Relaxed structures from a DFT study of Li on Ge's site in GeSi (F-43m)

They can include metastable forms and reference structures, such as a clean host or a free molecule. Learned potentials proposed many of the starting structures, and made any amorphous part.

A periodic cell (Ge26LiSi27, charge +1), relaxed in r2SCAN:
54
Lattice="-8.3202 0 8.3202 0 8.3202 8.3202 -8.3202 8.3202 0" pbc="T T T"
Ge -2.903 2.908 0.059
Li -7.038 7.038 1.281
Ge -5.577 2.847 2.741
Si -4.179 4.202 4.139
Si -6.965 6.966 4.128
Si -9.751 9.738 4.122
Ge -8.267 2.905 5.414
Ge -2.804 2.799 5.516
Ge -5.545 5.618 5.506
Ge -8.363 8.349 5.506
Si -6.957 4.191 6.927
Si -9.746 6.962 6.893
Si -4.127 7.016 6.902
Si -12.518 9.738 6.888
Si -6.971 9.732 6.895
Si -9.747 12.523 6.892
Ge -5.594 2.768 8.288
Ge -8.361 5.584 8.28
Ge -2.821 5.564 8.29
Ge -11.135 8.35 8.276
Ge -5.59 8.332 8.27
Ge -8.373 11.114 8.266
Si -15.391 9.677 9.569
Si -9.738 15.346 9.586
Si -9.714 4.196 9.688
Si -12.513 6.966 9.673
Si -6.968 6.955 9.669
Si -9.743 9.732 9.668
Si -4.203 9.694 9.671
Si -12.525 12.487 9.672
Si -6.984 12.503 9.654
Ge -8.352 2.769 11.047
Ge -5.59 5.554 11.049
Ge -8.367 8.331 11.047
Ge -11.133 5.618 11.093
Ge -2.798 8.335 11.059
Ge -13.867 8.422 11.094
Ge -11.154 11.084 11.053
Ge -8.406 13.889 11.069
Si -6.969 9.695 12.435
Si -15.286 12.486 12.435
Si -9.798 12.488 12.437
Si -12.53 15.273 12.43
Si -9.74 7.013 12.508
Si -12.417 9.675 12.54
Ge -8.351 5.563 13.817
Ge -5.582 8.337 13.841
Ge -13.904 11.083 13.804
Ge -11.135 13.908 13.823
Ge -10.902 8.497 14.048
Si -12.518 12.485 15.158
Si -15.376 15.349 15.217
Si -8.563 8.492 16.403
Ge -13.891 13.889 16.551

A periodic cell (Ge26LiSi27, charge +1), relaxed in r2SCAN with forces of up to 0.16 eV/Å left:
54
Lattice="-8.3202 0 8.3202 0 8.3202 8.3202 -8.3202 8.3202 0" pbc="T T T"
Ge -5.504 5.521 0.028
Ge -2.816 0.051 2.802
Ge -5.548 2.795 2.773
Ge -8.294 5.512 2.826
Si -4.169 4.196 4.153
Si -6.934 6.976 4.151
Si -9.712 9.725 4.172
Ge -5.527 0.052 5.51
Ge -2.789 2.803 5.536
Ge -5.543 5.59 5.532
Ge -8.334 8.329 5.545
Ge -8.311 2.751 5.593
Ge -11.083 5.538 5.564
Si -6.931 4.201 6.909
Si -9.71 6.947 6.937
Si -4.164 6.985 6.919
Si -12.475 9.726 6.933
Si -6.947 9.717 6.926
Si -9.708 12.478 6.934
Ge -11.05 2.748 8.333
Ge -5.613 2.752 8.287
Ge -2.817 5.544 8.284
Ge -8.334 5.552 8.314
Ge -11.102 8.33 8.312
Ge -5.566 8.332 8.316
Ge -8.332 11.096 8.315
Li -8.383 16.112 8.284
Si -15.426 9.645 9.544
Si -9.737 4.199 9.714
Si -6.956 6.948 9.69
Si -12.497 6.979 9.712
Si -9.722 9.718 9.7
Si -4.184 9.721 9.691
Si -12.533 12.431 9.713
Si -6.947 12.469 9.695
Si -9.937 15.022 9.96
Ge -8.356 2.753 11.034
Ge -13.947 8.402 11.022
Ge -5.58 5.547 11.065
Ge -11.114 5.592 11.099
Ge -8.33 8.333 11.079
Ge -11.111 11.091 11.095
Si -15.255 12.43 12.431
Si -9.727 6.984 12.48
Si -12.494 9.684 12.473
Si -6.95 9.723 12.458
Si -9.722 12.423 12.525
Si -12.49 15.193 12.479
Ge -8.358 5.541 13.821
Ge -11.037 8.407 13.929
Ge -13.874 11.09 13.855
Si -15.024 15.035 15.032
Si -12.442 12.422 15.241
Si -9.55 9.658 15.405

A periodic cell (Ge63LiSi64, charge +1), relaxed in r2SCAN:
128
Lattice="-11.0936 0 11.0936 0 11.0936 11.0936 -11.0936 11.0936 0" pbc="T T T"
Ge -5.538 5.539 0.01
Li -9.746 9.764 1.351
Ge -5.54 2.79 2.777
Ge -8.311 5.544 2.781
Ge -2.776 5.544 2.774
Ge -5.536 8.316 2.781
Ge -13.845 11.089 2.771
Ge -11.08 13.849 2.772
Si -4.149 4.159 4.17
Si -6.927 6.933 4.167
Si -9.702 9.706 4.179
Si -12.479 12.487 4.161
Ge -8.32 2.791 5.556
Ge -11.084 5.539 5.555
Ge -5.539 5.554 5.556
Ge -13.872 8.325 5.554
Ge -8.311 8.315 5.559
Ge -16.633 11.091 5.556
Ge -11.097 11.098 5.552
Ge -5.536 11.092 5.556
Ge -13.858 13.866 5.558
Ge -8.329 13.875 5.553
Ge -11.091 16.647 5.555
Si -6.926 4.159 6.946
Si -9.711 6.93 6.944
Si -4.15 6.947 6.944
Si -12.478 9.707 6.938
Si -6.924 9.715 6.943
Si -15.249 12.483 6.94
Si -9.707 12.482 6.938
Si -12.477 15.262 6.941
Ge -8.325 5.54 8.321
Ge -16.635 8.327 8.316
Ge -11.096 8.319 8.327
Ge -5.515 8.354 8.328
Ge -19.421 11.092 8.344
Ge -13.863 11.093 8.325
Ge -8.32 11.095 8.324
Ge -16.631 13.866 8.33
Ge -11.095 13.867 8.323
Ge -13.86 16.648 8.328
Ge -8.338 16.646 8.311
Si -9.74 4.114 9.724
Si -12.481 6.925 9.705
Si -6.925 6.944 9.717
Si -15.25 9.708 9.71
Si -9.707 9.71 9.707
Si -4.091 9.794 9.691
Si -18.028 12.487 9.709
Si -12.478 12.483 9.71
Si -6.932 12.487 9.704
Si -15.248 15.262 9.711
Si -9.71 15.26 9.707
Si -12.481 18.053 9.706
Ge -11.093 5.541 11.094
Ge -13.86 8.319 11.091
Ge -8.323 8.321 11.094
Ge -2.757 8.363 11.089
Ge -16.636 11.098 11.09
Ge -11.093 11.093 11.095
Ge -5.55 11.09 11.086
Ge -19.421 13.847 11.107
Ge -13.865 13.868 11.092
Ge -8.324 13.865 11.088
Ge -2.794 13.86 11.077
Ge -16.633 16.646 11.098
Ge -11.104 16.647 11.084
Si -20.844 12.433 12.44
Si -12.432 20.88 12.417
Si -12.463 4.124 12.46
Si -15.243 6.931 12.475
Si -9.706 6.931 12.48
Si -18.01 9.707 12.484
Si -12.48 9.71 12.48
Si -6.933 9.707 12.478
Si -4.15 12.449 12.471
Si -15.25 12.482 12.48
Si -9.708 12.484 12.479
Si -6.933 15.246 12.474
Si -18.033 15.257 12.477
Si -12.479 15.259 12.477
Si -9.705 18.014 12.482
Si -15.245 18.057 12.47
Ge -13.875 16.645 13.85
Ge -8.32 5.547 13.867
Ge -11.092 8.32 13.862
Ge -5.546 8.327 13.867
Ge -19.366 11.149 13.916
Ge -13.864 11.095 13.866
Ge -8.324 11.093 13.864
Ge -16.635 13.875 13.856
Ge -11.098 13.865 13.862
Ge -11.142 19.389 13.898
Si -15.261 15.269 15.241
Si -15.247 20.804 15.249
Si -12.471 6.945 15.262
Si -15.245 9.714 15.261
Si -9.71 9.706 15.252
Si -17.99 12.514 15.29
Si -12.484 12.488 15.254
Si -6.932 12.462 15.258
Si -9.713 15.248 15.253
Si -20.802 15.259 15.251
Si -18.03 18.035 15.251
Si -12.51 18.001 15.279
Ge -8.32 8.327 16.642
Ge -11.101 11.089 16.633
Ge -13.896 13.867 16.62
Ge -16.646 16.646 16.634
Ge -13.861 8.35 16.667
Si -15.238 12.472 18.04
Si -9.721 12.451 18.037
Si -12.511 15.235 18.023
Si -18.038 15.27 18.02
Si -15.26 18.031 18.022
Si -20.811 18.058 18.035
Si -18.036 20.805 18.036
Si -12.496 9.785 18.086
Ge -11.1 8.363 19.429
Ge -11.135 13.844 19.396
Ge -16.659 13.865 19.385
Ge -13.874 16.644 19.405
Ge -13.752 11.319 19.512
Si -15.254 15.233 20.767
Si -18.003 18.003 20.769
Si -20.873 20.887 20.848
Si -11.221 11.282 22.073
Ge -19.387 19.392 22.137

A periodic cell (Ge26LiSi27, atomic moments summing to 0.5 μB), relaxed in r2SCAN with forces of up to 0.12 eV/Å left:
54
Lattice="-8.3202 0 8.3202 0 8.3202 8.3202 -8.3202 8.3202 0" pbc="T T T"
Li -7.042 7.058 1.276
Si -4.188 4.206 4.131
Si -6.957 6.975 4.12
Si -9.752 9.738 4.113
Ge -2.81 2.802 5.51
Ge -5.548 5.621 5.511
Ge -8.362 8.354 5.504
Si -6.968 4.189 6.899
Si -9.747 6.961 6.893
Si -4.122 7.024 6.878
Si -12.527 9.739 6.888
Si -6.963 9.734 6.895
Si -9.75 12.525 6.89
Ge -5.607 2.779 8.284
Ge -8.357 5.578 8.283
Ge -2.828 5.572 8.287
Ge -5.58 8.329 8.271
Ge -11.137 8.354 8.277
Ge -8.373 11.116 8.266
Si -15.402 9.677 9.559
Si -9.732 15.343 9.585
Si -9.742 4.194 9.677
Si -12.522 6.974 9.681
Si -6.967 6.953 9.67
Si -9.744 9.734 9.675
Si -4.188 9.707 9.651
Si -12.522 12.478 9.673
Si -6.982 12.504 9.656
Ge -8.357 2.78 11.034
Ge -2.806 8.334 11.048
Ge -11.128 5.621 11.089
Ge -5.589 5.55 11.051
Ge -8.368 8.327 11.057
Ge -13.869 8.457 11.091
Ge -11.154 11.085 11.071
Ge -5.579 11.153 11.06
Ge -8.407 13.893 11.069
Si -6.99 9.706 12.449
Si -15.285 12.477 12.438
Si -9.775 12.481 12.447
Si -12.528 15.271 12.432
Si -9.764 7.02 12.514
Si -12.393 9.649 12.565
Ge -8.354 5.571 13.809
Ge -5.592 8.336 13.834
Ge -13.887 11.084 13.805
Ge -8.357 11.145 13.822
Ge -11.137 13.897 13.822
Ge -10.827 8.559 14.122
Si -12.506 12.475 15.184
Si -15.377 15.345 15.224
Si -8.595 8.523 16.371
Ge -13.891 13.891 16.549
Ge -11.128 11.144 16.608

A periodic cell (Ge63LiSi64, atomic moments summing to 0.5 μB), relaxed in r2SCAN:
128
Lattice="-11.0936 0 11.0936 0 11.0936 11.0936 -11.0936 11.0936 0" pbc="T T T"
Ge -5.536 5.538 0.003
Li -9.762 9.769 1.333
Ge -5.52 2.777 2.756
Ge -8.31 5.535 2.782
Ge -5.54 8.318 2.78
Si -12.479 12.485 4.149
Si -4.15 4.159 4.16
Si -6.928 6.931 4.165
Si -9.7 9.707 4.169
Ge -13.876 8.334 5.547
Ge -16.639 11.092 5.549
Ge -11.095 11.099 5.546
Ge -13.859 13.863 5.55
Ge -8.341 2.776 5.571
Ge -11.089 5.54 5.555
Ge -5.544 5.543 5.552
Ge -8.311 8.319 5.554
Ge -8.324 13.874 5.55
Si -6.937 4.156 6.945
Si -9.708 6.932 6.939
Si -4.157 6.94 6.935
Si -12.477 9.709 6.934
Si -6.921 9.711 6.939
Si -15.254 12.485 6.934
Si -9.702 12.479 6.936
Si -12.478 15.258 6.936
Ge -8.328 5.542 8.326
Ge -2.772 5.549 8.322
Ge -16.643 8.336 8.311
Ge -11.095 8.319 8.324
Ge -5.516 8.344 8.328
Ge -13.868 11.093 8.32
Ge -8.313 11.094 8.325
Ge -16.64 13.862 8.329
Ge -11.093 13.865 8.32
Ge -8.327 16.637 8.309
Si -9.752 4.128 9.709
Si -12.483 6.927 9.704
Si -6.926 6.942 9.711
Si -15.254 9.709 9.71
Si -9.705 9.71 9.706
Si -4.093 9.773 9.678
Si -18.04 12.483 9.709
Si -12.48 12.48 9.707
Si -6.92 12.489 9.702
Si -15.252 15.258 9.708
Si -9.707 15.257 9.707
Si -12.484 18.044 9.703
Ge -8.349 2.754 11.096
Ge -11.087 5.554 11.102
Ge -13.864 8.319 11.092
Ge -8.313 8.328 11.095
Ge -2.765 8.348 11.089
Ge -16.642 11.097 11.092
Ge -11.092 11.093 11.095
Ge -5.527 11.094 11.078
Ge -13.868 13.864 11.094
Ge -8.319 13.862 11.088
Ge -16.643 16.637 11.098
Ge -11.103 16.643 11.084
Si -20.882 12.421 12.403
Si -4.102 12.478 12.418
Si -12.432 20.861 12.415
Si -12.48 4.139 12.45
Si -15.248 6.931 12.479
Si -9.702 6.945 12.483
Si -18.021 9.707 12.486
Si -12.481 9.71 12.481
Si -6.919 9.718 12.474
Si -15.252 12.479 12.484
Si -9.706 12.485 12.48
Si -18.045 15.246 12.475
Si -6.927 15.245 12.473
Si -12.48 15.256 12.479
Si -15.248 18.042 12.471
Si -9.703 18.009 12.484
Ge -11.09 2.757 13.842
Ge -2.752 11.095 13.842
Ge -13.862 5.545 13.864
Ge -8.321 5.549 13.866
Ge -11.091 8.327 13.871
Ge -5.545 8.323 13.864
Ge -13.864 11.093 13.871
Ge -8.319 11.092 13.864
Ge -19.385 11.166 13.897
Ge -16.64 13.873 13.86
Ge -11.1 13.862 13.867
Ge -13.877 16.638 13.858
Ge -11.146 19.383 13.894
Si -20.803 15.246 15.239
Si -15.247 20.812 15.236
Si -12.475 6.941 15.259
Si -15.25 9.71 15.263
Si -9.709 9.716 15.261
Si -17.99 12.503 15.291
Si -12.486 12.486 15.264
Si -6.934 12.471 15.254
Si -9.714 15.246 15.258
Si -15.257 15.255 15.252
Si -18.028 18.033 15.253
Si -12.509 18.003 15.281
Ge -8.324 8.323 16.642
Ge -13.889 13.863 16.645
Ge -22.183 16.637 16.638
Ge -16.644 16.642 16.636
Ge -13.859 8.338 16.66
Ge -16.614 11.1 16.665
Ge -11.107 11.087 16.652
Si -12.499 15.246 18.033
Si -18.022 15.254 18.027
Si -20.809 18.041 18.033
Si -15.265 18.041 18.019
Si -18.047 20.814 18.033
Si -12.512 9.76 18.079
Si -15.2 12.443 18.076
Si -9.774 12.473 18.081
Ge -11.099 8.348 19.419
Ge -8.349 11.095 19.436
Ge -16.628 13.861 19.395
Ge -13.882 16.653 19.399
Ge -11.228 13.831 19.487
Ge -13.684 11.293 19.571
Si -15.238 15.241 20.787
Si -18 18.003 20.772
Si -20.874 20.865 20.848
Si -11.268 11.248 22.025
Ge -13.777 13.837 22.07
Ge -19.391 19.385 22.133

A periodic cell (Ge26LiSi27, atomic moments summing to 0.4 μB), relaxed in r2SCAN with forces of up to 0.16 eV/Å left:
54
Lattice="-8.3202 0 8.3202 0 8.3202 8.3202 -8.3202 8.3202 0" pbc="T T T"
Ge -5.515 5.524 0.009
Ge -2.808 0.042 2.786
Ge -5.556 2.794 2.775
Ge -8.323 5.516 2.825
Si -6.943 6.972 4.143
Si -4.175 4.196 4.155
Si -9.72 9.728 4.161
Ge -5.544 0.04 5.524
Ge -2.796 2.799 5.539
Ge -5.555 5.591 5.537
Ge -8.34 8.334 5.542
Ge -8.338 2.746 5.598
Ge -11.094 5.539 5.564
Si -6.937 4.185 6.915
Si -9.716 6.947 6.937
Si -4.161 6.976 6.923
Si -12.492 9.725 6.936
Si -6.949 9.722 6.927
Si -9.72 12.486 6.932
Ge -11.053 2.745 8.313
Ge -5.619 2.745 8.314
Ge -8.337 5.549 8.317
Ge -2.832 5.531 8.306
Ge -11.111 8.331 8.316
Ge -5.566 8.334 8.317
Ge -8.337 11.105 8.318
Li -8.366 16.226 8.305
Si -15.443 9.613 9.535
Si -9.737 4.183 9.717
Si -6.957 6.947 9.697
Si -12.514 6.973 9.713
Si -9.727 9.72 9.705
Si -4.179 9.726 9.694
Si -12.539 12.425 9.706
Si -6.949 12.483 9.703
Si -9.884 15.075 9.887
Ge -8.336 2.747 11.036
Ge -13.949 8.411 11.028
Ge -5.578 5.543 11.071
Ge -11.115 5.592 11.095
Ge -8.337 8.333 11.089
Ge -11.12 11.091 11.106
Si -15.269 12.43 12.433
Si -9.731 6.974 12.492
Si -12.493 9.667 12.48
Si -6.955 9.725 12.472
Si -9.719 12.426 12.527
Si -12.494 15.208 12.478
Ge -8.345 5.53 13.819
Ge -11.039 8.411 13.934
Ge -13.869 11.093 13.85
Si -15.101 15.088 15.092
Si -12.452 12.426 15.256
Si -9.543 9.625 15.422

A periodic cell (Ge26LiSi27, charge -1), relaxed in r2SCAN with forces of up to 0.15 eV/Å left:
54
Lattice="-8.3202 0 8.3202 0 8.3202 8.3202 -8.3202 8.3202 0" pbc="T T T"
Si -4.137 4.173 4.128
Si -6.899 6.945 4.111
Si -9.668 9.709 4.118
Ge -2.767 2.75 5.508
Ge -5.53 5.552 5.522
Ge -8.297 8.307 5.511
Si -6.907 4.138 6.9
Si -9.682 6.924 6.911
Si -4.116 6.941 6.893
Si -12.481 9.698 6.914
Si -6.906 9.697 6.902
Si -9.695 12.455 6.896
Ge -8.298 5.524 8.295
Ge -2.812 5.477 8.287
Ge -11.085 8.303 8.294
Ge -5.516 8.303 8.291
Ge -13.897 11.045 8.321
Ge -8.304 11.078 8.294
Li -8.447 16.423 8.461
Si -15.372 9.617 9.552
Si -9.699 4.15 9.692
Si -12.5 6.949 9.692
Si -6.914 6.924 9.68
Si -9.691 9.688 9.686
Si -4.124 9.71 9.659
Si -12.506 12.4 9.688
Si -6.908 12.459 9.685
Si -9.841 15.001 9.838
Ge -13.902 8.395 11.018
Ge -16.585 11.076 11.034
Ge -11.079 5.573 11.061
Ge -8.299 8.305 11.08
Ge -2.743 8.323 11.054
Ge -11.089 11.054 11.091
Ge -5.517 11.075 11.074
Ge -13.861 13.835 11.065
Ge -8.293 13.798 11.131
Si -9.705 6.945 12.482
Si -12.463 9.636 12.465
Si -6.917 9.704 12.471
Si -15.253 12.444 12.453
Si -9.685 12.402 12.507
Si -12.47 15.207 12.468
Ge -8.299 5.532 13.833
Ge -13.829 11.079 13.828
Ge -11.019 8.388 13.897
Ge -8.325 11.039 13.895
Ge -11.069 13.835 13.86
Ge -13.879 16.625 13.87
Si -15.26 15.207 15.229
Si -12.454 12.443 15.254
Si -9.538 9.599 15.364
Ge -11.028 11.064 16.58
Ge -13.852 13.862 16.602

A periodic cell (Ge26LiSi27, charge -2, atomic moments summing to 0.5 μB), relaxed in r2SCAN with forces of up to 0.13 eV/Å left:
54
Lattice="-8.3202 0 8.3202 0 8.3202 8.3202 -8.3202 8.3202 0" pbc="T T T"
Ge -5.548 2.791 2.772
Si -6.934 6.968 4.117
Si -9.707 9.737 4.137
Si -4.167 4.208 4.153
Ge -2.784 2.793 5.536
Ge -5.556 5.596 5.543
Ge -8.327 8.333 5.529
Si -6.922 4.171 6.919
Si -9.709 6.948 6.932
Si -4.129 6.965 6.924
Si -12.502 9.738 6.935
Si -6.931 9.72 6.927
Si -9.714 12.505 6.926
Ge -8.321 5.546 8.32
Ge -11.11 8.333 8.315
Ge -5.535 8.332 8.322
Ge -8.324 11.11 8.316
Ge -11.117 13.857 8.34
Ge -5.584 2.767 8.352
Li -8.274 16.43 8.363
Si -15.387 9.665 9.573
Si -9.721 4.171 9.719
Si -6.933 6.948 9.708
Si -12.521 6.969 9.709
Si -9.713 9.721 9.71
Si -4.141 9.736 9.705
Si -12.498 12.457 9.696
Si -6.935 12.508 9.705
Si -9.749 15.205 9.733
Ge -13.926 8.417 11.036
Ge -8.288 2.766 11.056
Ge -11.095 5.597 11.086
Ge -8.318 8.333 11.107
Ge -11.109 11.089 11.117
Ge -13.868 13.858 11.093
Ge -8.353 13.859 11.108
Ge -11.088 16.636 11.085
Si -9.714 6.965 12.513
Si -12.474 9.656 12.487
Si -6.935 9.736 12.5
Si -9.685 12.449 12.509
Si -15.265 12.456 12.462
Si -12.476 15.253 12.485
Ge -16.618 13.857 13.844
Ge -11.029 8.41 13.932
Ge -13.845 11.088 13.851
Ge -8.352 11.067 13.918
Ge -11.087 13.849 13.873
Ge -13.874 16.637 13.873
Si -15.221 15.2 15.21
Si -12.45 12.448 15.274
Si -9.542 9.616 15.419
Ge -11.042 11.066 16.61
Ge -13.848 13.857 16.612

A periodic cell (Ge26LiSi27, charge -3), relaxed in r2SCAN with forces of up to 0.18 eV/Å left:
54
Lattice="-8.3202 0 8.3202 0 8.3202 8.3202 -8.3202 8.3202 0" pbc="T T T"
Si -4.149 4.206 4.128
Si -6.937 6.961 4.077
Si -9.71 9.728 4.114
Ge -2.75 2.811 5.523
Ge -5.542 5.603 5.508
Ge -8.316 8.327 5.502
Si -6.899 4.166 6.885
Si -9.693 6.931 6.899
Si -4.108 6.95 6.913
Si -12.476 9.729 6.887
Si -6.916 9.713 6.902
Si -9.685 12.536 6.915
Ge -8.302 5.533 8.292
Ge -11.088 8.325 8.28
Ge -5.52 8.323 8.299
Ge -13.894 11.053 8.313
Ge -8.308 11.106 8.288
Ge -11.093 13.862 8.356
Li -8.258 16.312 8.372
Si -15.414 9.629 9.496
Si -9.708 4.164 9.696
Si -6.908 6.928 9.684
Si -12.51 6.957 9.662
Si -9.688 9.708 9.682
Si -4.138 9.731 9.697
Si -12.486 12.43 9.658
Si -6.935 12.54 9.659
Si -9.754 15.31 9.7
Ge -13.922 8.41 10.989
Ge -16.599 11.055 11.023
Ge -11.08 5.6 11.059
Ge -8.286 8.323 11.079
Ge -11.086 11.072 11.091
Ge -5.551 11.136 11.052
Ge -13.849 13.826 11.066
Ge -8.38 13.882 11.051
Ge -11.119 16.61 11.099
Si -15.26 12.438 12.436
Si -9.679 6.953 12.491
Si -12.448 9.632 12.465
Si -6.9 9.731 12.471
Si -9.647 12.434 12.483
Si -12.47 15.237 12.464
Ge -13.823 11.073 13.824
Ge -11.069 13.823 13.841
Ge -16.562 13.869 13.837
Ge -13.833 16.607 13.823
Ge -10.985 8.395 13.933
Ge -8.329 11.032 13.907
Si -15.228 15.312 15.204
Si -12.421 12.426 15.262
Si -9.456 9.554 15.46
Ge -13.848 13.869 16.536
Ge -11.009 11.023 16.593

A periodic cell (Ge63LiSi64, charge -2, atomic moments summing to 0.5 μB), relaxed in r2SCAN:
128
Lattice="-11.0936 0 11.0936 0 11.0936 11.0936 -11.0936 11.0936 0" pbc="T T T"
Ge -5.538 2.768 2.769
Si -9.703 9.729 4.128
Si -12.466 12.495 4.135
Si -4.16 4.168 4.158
Si -6.937 6.945 4.157
Ge -2.771 2.768 5.536
Ge -5.549 5.554 5.545
Ge -13.865 8.32 5.544
Ge -8.33 8.339 5.533
Ge -16.639 11.09 5.548
Ge -11.095 11.097 5.533
Ge -11.09 16.635 5.545
Ge -8.323 2.768 5.555
Ge -11.096 5.541 5.552
Si -6.935 4.168 6.934
Si -9.702 6.941 6.927
Si -4.16 6.944 6.933
Si -12.479 9.714 6.929
Si -6.931 9.712 6.929
Si -15.255 12.486 6.932
Si -9.707 12.482 6.926
Si -12.484 15.252 6.928
Ge -5.557 2.768 8.323
Ge -13.864 5.545 8.323
Ge -2.776 5.543 8.318
Ge -8.325 5.551 8.325
Ge -16.644 8.321 8.323
Ge -11.094 8.322 8.318
Ge -5.536 8.338 8.327
Ge -13.868 11.095 8.32
Ge -8.318 11.098 8.319
Ge -11.091 13.867 8.318
Si -9.704 4.149 9.706
Si -12.477 6.936 9.71
Si -6.926 6.941 9.703
Si -15.258 9.715 9.709
Si -9.704 9.71 9.705
Si -4.132 9.726 9.702
Si -18.052 12.495 9.721
Si -12.48 12.485 9.706
Si -6.924 12.482 9.708
Si -15.259 15.252 9.704
Si -9.707 15.258 9.708
Si -12.486 18.031 9.702
Ge -11.091 5.54 11.096
Ge -13.869 8.322 11.094
Ge -8.316 8.322 11.095
Ge -16.654 11.097 11.093
Ge -11.093 11.094 11.094
Ge -5.533 11.095 11.096
Ge -19.431 13.868 11.139
Ge -13.869 13.866 11.096
Ge -8.318 13.866 11.092
Ge -16.642 16.636 11.097
Ge -11.094 16.648 11.093
Ge -5.541 16.634 11.091
Ge -13.875 19.403 11.11
Li -11.071 22.105 11.111
Si -20.878 12.451 12.405
Si -12.482 4.149 12.483
Si -15.26 6.941 12.485
Si -9.707 6.937 12.481
Si -18.059 9.73 12.485
Si -12.482 9.71 12.483
Si -6.928 9.713 12.48
Si -15.26 12.482 12.48
Si -9.706 12.485 12.482
Si -4.135 12.493 12.468
Si -18.028 15.258 12.472
Si -12.48 15.258 12.48
Si -6.929 15.254 12.483
Si -15.264 18.016 12.473
Si -9.705 18.036 12.483
Si -12.477 20.751 12.473
Ge -19.445 11.169 13.836
Ge -13.835 22.178 13.836
Ge -13.862 5.551 13.862
Ge -16.654 8.339 13.858
Ge -11.093 8.322 13.871
Ge -13.868 11.098 13.87
Ge -8.318 11.095 13.869
Ge -22.142 13.869 13.851
Ge -16.647 13.868 13.871
Ge -11.095 13.867 13.87
Ge -19.411 16.641 13.87
Ge -13.869 16.641 13.872
Ge -8.321 16.64 13.866
Ge -16.634 19.415 13.867
Ge -11.114 19.405 13.875
Si -15.241 20.812 15.243
Si -12.484 6.94 15.26
Si -15.258 9.712 15.257
Si -9.707 9.714 15.259
Si -18.027 12.465 15.254
Si -12.479 12.482 15.263
Si -6.93 12.486 15.257
Si -15.251 15.247 15.258
Si -20.809 15.259 15.252
Si -9.704 15.254 15.258
Si -18.025 18.031 15.256
Si -12.47 18.015 15.267
Ge -16.638 11.107 16.643
Ge -19.41 13.868 16.633
Ge -16.639 16.638 16.643
Ge -19.414 19.415 16.647
Ge -13.86 8.337 16.651
Ge -11.091 11.095 16.654
Ge -13.865 13.866 16.656
Si -15.245 12.461 18.036
Si -18.024 15.246 18.03
Si -12.464 15.255 18.036
Si -20.809 18.015 18.016
Si -15.251 18.029 18.03
Si -18.037 20.812 18.039
Si -12.486 9.726 18.055
Si -9.719 12.494 18.051
Ge -16.625 13.866 19.416
Ge -11.135 13.859 19.439
Ge -19.409 16.641 19.412
Ge -22.172 19.401 19.404
Ge -19.444 22.179 19.444
Ge -13.829 11.162 19.452
Si -15.243 15.253 20.816
Si -18.014 18.015 20.81
Si -20.804 20.746 20.797
Si -12.384 12.427 20.891
Ge -13.838 13.855 22.145
Ge -19.406 19.404 22.17

A periodic cell (Ge26LiSi27, charge +1), relaxed in HSE06:
54
Lattice="-8.3202 0 8.3202 0 8.3202 8.3202 -8.3202 8.3202 0" pbc="T T T"
Ge -2.926 2.93 0.086
Li -7.037 7.035 1.282
Ge -5.579 2.856 2.739
Si -4.175 4.194 4.144
Si -6.971 6.971 4.122
Si -9.747 9.738 4.122
Ge -8.243 2.923 5.391
Ge -2.799 2.791 5.521
Ge -5.545 5.618 5.495
Ge -8.362 8.349 5.506
Si -6.945 4.2 6.937
Si -9.744 6.971 6.896
Si -4.131 7.014 6.907
Si -12.518 9.739 6.893
Si -6.974 9.735 6.894
Si -9.746 12.521 6.892
Ge -5.593 2.759 8.296
Ge -8.359 5.589 8.28
Ge -2.813 5.562 8.293
Ge -11.134 8.35 8.277
Ge -5.599 8.33 8.268
Ge -8.374 11.113 8.264
Si -15.389 9.667 9.571
Si -6.99 12.505 9.649
Si -9.73 15.346 9.588
Si -9.703 4.206 9.7
Si -12.518 6.971 9.668
Si -6.963 6.951 9.674
Si -9.744 9.735 9.665
Si -4.211 9.679 9.68
Si -12.527 12.493 9.669
Ge -8.344 2.76 11.047
Ge -8.369 8.328 11.038
Ge -11.16 11.079 11.047
Ge -11.145 5.618 11.093
Ge -5.587 5.551 11.052
Ge -2.788 8.33 11.062
Ge -13.867 8.42 11.094
Ge -8.408 13.882 11.07
Si -6.96 9.68 12.427
Si -15.289 12.493 12.432
Si -9.814 12.493 12.433
Si -12.535 15.279 12.426
Si -9.735 7.011 12.503
Si -12.419 9.676 12.537
Ge -8.348 5.562 13.823
Ge -13.911 11.078 13.798
Ge -11.134 13.922 13.823
Ge -5.579 8.332 13.851
Ge -10.912 8.486 14.038
Si -12.521 12.49 15.141
Si -15.375 15.349 15.226
Si -8.564 8.492 16.403
Ge -13.89 13.882 16.55

A periodic cell (Ge26LiSi27, net moment 1 μB), relaxed in HSE06:
54
Lattice="-8.3202 0 8.3202 0 8.3202 8.3202 -8.3202 8.3202 0" pbc="T T T"
Li -7.043 7.056 1.275
Si -4.184 4.201 4.136
Si -6.963 6.975 4.113
Si -9.748 9.739 4.115
Ge -2.806 2.794 5.514
Ge -5.546 5.624 5.506
Ge -8.362 8.349 5.503
Si -6.96 4.199 6.907
Si -9.745 6.965 6.895
Si -4.119 7.03 6.877
Si -12.525 9.739 6.892
Si -6.968 9.735 6.893
Si -9.747 12.523 6.891
Ge -11.129 2.837 8.295
Ge -5.609 2.769 8.287
Ge -8.357 5.581 8.285
Ge -2.822 5.57 8.287
Ge -11.138 8.348 8.278
Ge -5.584 8.328 8.267
Ge -8.372 11.113 8.267
Si -15.401 9.666 9.56
Si -4.183 9.698 9.65
Si -9.724 15.348 9.58
Si -9.736 4.203 9.685
Si -12.529 6.974 9.676
Si -6.963 6.954 9.673
Si -9.746 9.733 9.671
Si -12.524 12.482 9.669
Si -6.986 12.509 9.652
Ge -8.354 2.772 11.031
Ge -5.588 5.547 11.052
Ge -11.134 5.622 11.092
Ge -8.371 8.324 11.052
Ge -2.794 8.331 11.05
Ge -13.868 8.454 11.092
Ge -11.157 11.08 11.067
Ge -5.581 11.156 11.059
Ge -8.416 13.886 11.067
Si -15.289 12.481 12.436
Si -9.787 12.483 12.45
Si -12.533 15.279 12.427
Si -9.766 7.026 12.516
Si -6.991 9.696 12.454
Si -12.391 9.648 12.566
Ge -8.354 5.57 13.813
Ge -5.59 8.332 13.846
Ge -13.89 11.079 13.802
Ge -8.348 11.159 13.821
Ge -11.137 13.911 13.821
Ge -10.832 8.554 14.118
Si -12.503 12.479 15.171
Si -15.382 15.35 15.233
Si -8.595 8.525 16.372
Ge -13.893 13.885 16.541
